Compound	Symmetry	Case	measured	Theory	Remark	Result
ZrTaC	R3m	lattice fixed to that of TiTaC	-	RPBE	-	calculated band gap 0.00 eV
WMoSe4	-	sheet, +3% biaxial strain in its plane	-	PBE+SOC	-	electron affinity 4.24 eV
6H-SiC	P63mc	-	-	GGA-PBEsol	-	energy relative to the P3m1 structure -0.23 meV/atom
zinc-blende BP	F-43m	+3% biaxial strain in the (001) plane	unstrained BP (F-43m): volume 11.77 Å³/atom (diffraction)	GGA-PBE	-	volume 12.3 Å³ per atom
NbMo	R-3m	-	-	GGA-PBEsol	-	density of states within about 0.2 eV of the Fermi level 0.886 states/eV per atom
AgBiNb₂O₆	Pmm2	-	-	GGA-PBEsol	-	formation energy -1.88 eV per atom
HfMoN	Pmn21	-	-	PET-OMAD-S (machine-learned potential)	without LO-TO splitting	highest zone-center phonon 586 cm⁻¹
PtS₂	P-3m1	-	PtS2 (P-3m1): highest zone-centre phonon 343 cm⁻¹ (film, Raman)	GFN1-xTB (tight binding)	without LO-TO splitting	highest zone-center phonon 261 cm⁻¹